Calculated properties

* RuGaO3 (#14): r2SCAN highest magnetic moment on any atom 0.90 Bohr magnetons, Js 0.00 T, magnitude of the spin polarization at the Fermi level 0.00 %
* PbGe3TeSe3 (#221): r2SCAN+rVV10 density 6.56 g/cm^3, energy relative to competing phases 116 meV per atom, cohesive energy of the solid 3.43 eV per atom, Fermi-level density of states 0.02 per eV per atom
* rhombohedral Bi2Se3 (R-3m): r2SCAN+D4 modulus of elasticity in shear 19 GPa, E-modulus 47 GPa [observed: Bi2Se3 (R-3m): Young's modulus 110.2 GPa (Se-deficient, Bi-rich, c-axis-oriented film on InP(111), nanoindentation)]
* Co2La (#141): r2SCAN incompressibility 85 GPa
* ZrScMnS4 (#74): r2SCAN density 3.57 g/cm^3, energy relative to competing phases 32 meV per atom, cohesive energy of the solid 5.28 eV per atom, Fermi-level density of states 0.31 per eV per atom
* Nb5Cr4O18 (#102): r2SCAN+U (remark: the magnetic order is undecided) magnetization M 0.0 μ_B/atom
* paramontroseite VO2 (#62): r2SCAN atomic volume 11 A^3/atom [observed: volume 11.21 Å³/atom (diffraction)]
* RhSCl (#186), light: 405, lifetime: 1, gap: G0W0, bands: semilocal: a photovoltaic cell's simulation (drift-diffusion, with G0W0's gap and AMSET on r2SCAN's bands) optical-to-electrical conversion efficiency under 405 nm laser irradiation 49.0 %, open-circuit voltage under 405 nm laser illumination 1.70 V, zero-bias spectral responsivity (SR) at a laser wavelength of 405 nm 327 mA/W, fill factor (FF) under a 405 nm laser 88 %
* IrBa2O5 (#62): r2SCAN density 7.53 g/cm^3, energy relative to competing phases -19 meV per atom, cohesive energy of the solid 5.24 eV per atom
* O3-CoNaO2: r2SCAN ΔEf -1.6 eV per atom
* Ga2Mn2Th (#139): r2SCAN modulus of elasticity in shear 56 GPa, E-modulus 141 GPa
* CrNaTe2 (#227): r2SCAN+rVV10 magnetization M 0.8 μ_B/atom [observed: CrNaTe2 (P-3m1): saturation moment per atom 0.65 μB (single crystal, in a saturating field, 2 K, SQUID magnetometry)]
* C15 Pt2La (#227): r2SCAN atomic volume 20 A^3/atom [observed: volume 19.43 Å³/atom (diffraction)]
* YNi3Al4O12 (Im-3): r2SCAN modulus of elasticity in shear 145 GPa, E-modulus 361 GPa
* TiCrSi2 (Immm): r2SCAN highest magnetic moment on any atom 1.67 Bohr magnetons, Js 0.00 T, magnitude of the spin polarization at the Fermi level 0.00 %, energetic preference for ferromagnetism over the lowest-lying alternative ordering -63 meV per magnetic atom
* MgSc2ON2 (P21/m): HSE06 theoretical smallest direct band-gap energy Eg,dir 2.46 eV
* Pd9Ni2Nb (#164): r2SCAN ΔEf -0.1 eV per atom
* Fe10YGe2 (#71), compare: mixture: PBEsol against the same mixture PBEsol energy relative to the mixture of competing phases 20 meV per atom
* MoLa2N3 (#12): r2SCAN density 7.38 g/cm^3, cohesive energy of the solid 5.91 eV per atom, Fermi-level density of states 0.189 per eV per atom
* VCuLi2O4 (#121): r2SCAN+U theoretical band gap after complete Li removal 0.00 eV
* Hf2TeO6 (P-1): r2SCAN+rVV10 theoretical smallest direct band-gap energy Eg,dir 3.22 eV
* SiAs2Se5 (#5): r2SCAN+rVV10 magnetization M 0.0 μ_B/atom
* RuCo4La (#65), (131) face: r2SCAN work function φ 3.6 eV
* Ni3VP3 (#15): r2SCAN+rVV10 (remark: the magnetic order is undecided) magnetization M 0.1 μ_B/atom
* Ni2CoZrP (#25): r2SCAN+rVV10 (remark: the magnetic order is undecided) magnetization M 0.5 μ_B/atom
* NbSn2Te6 (#1): r2SCAN+rVV10 magnetization M 0.0 μ_B/atom
* titanite-type CaSi2O5 (#15): HSE06 theoretical band gap 7.0 eV
* WMg2Se4 (#14): r2SCAN+rVV10 density 5.74 g/cm^3, energy relative to competing phases 87 meV per atom, cohesive energy of the solid 4.28 eV per atom
* Mo2Ga2FeLiO8 (#8): r2SCAN+U ΔEf -2.0 eV per atom
* SnBa2GeO6 (#166): r2SCAN density 6.85 g/cm^3, energy relative to competing phases 37 meV per atom, cohesive energy of the solid 5.27 eV per atom
* Zn2Lu2O5 (#58): r2SCAN atomic volume 13 A^3/atom
* RhSbTe (P213): r2SCAN atomic volume 22 A^3/atom